Calculated properties

crystal; space group; system; method; remark; result; measured
β-Ga2O3; -; V_O-Hf_Ga complex; HSE06; at or just beyond a band edge in HSE06; "E(+1/0) - E_VBM 4.30 eV; E_CBM - E(+1/0) -0.11 eV"; -
CaZrGeO5; P-1; Nb_Zr center, 1a site (0, 0, 0), most favorable growth conditions for the defect; r2SCAN with HSE06 band edges; -; formation energy (E_F = E_g/2) -0.59 eV; -
K3Fe2H9; P63/mmc; -; r2SCAN shifted to the HSE06 gap; -; "n(0) 1.78; high-frequency dielectric constant 3.19; n at 589 nm 1.86; birefringence in the long-wavelength limit 0.400; double refraction for 589 nm light 0.564; Abbe coefficient 9.1"; -
AlVTe2O8; P2_1/c; using the r2SCAN-rVV10 relaxed structure; G0W0 from PBE; -; theoretical VBM–CBM gap 4.5 eV; band gap 2.9 eV (UV-vis diffuse reflectance)
Ga4TiO8; C2/m; Al_Ti center, growth conditions giving the lowest defect formation energy; r2SCAN with HSE06 band edges; further charges may be stable; formation energy (E_F = E_g/2) 0.74 eV; -
glassy In0.14Sb0.1Se0.76; -; -; r2SCAN+rVV10; -; ⟨CN⟩ 2.600; -
V3Al; P4/mmm; -; r²SCAN; The state that began with all its spins parallel has lost its moments, and lies 89 meV per spin above this order in r2SCAN, which is far less than parallel spins do in the model. So its spins don't follow the model, and none of these values can be relied on; paramagnetic Curie temperature θ_p -848 K; -
Ca2Au2Zn3; C2/m; 197Au Mössbauer spectrum; r²SCAN; -; "quadrupolar splitting for Au 1.97 mm/s; V_zz at the Au nucleus 18.5 ×10²¹ V/m²; EFG asymmetry (Au) 0.22"; -